First-principles data

## ZrPCl in No. 156, under biaxial strain of +1.2% in the (0001) plane
LDA results
volume: 22.4 Å³/atom

## Au2Pb in Fd-3m, +2% biaxial strain in the (001) plane
EAM (force field) results
volume: 21.3 Å³/atom
expt.: unstrained Au2Pb (Fd-3m): volume 20.75 Å³/atom (diffraction)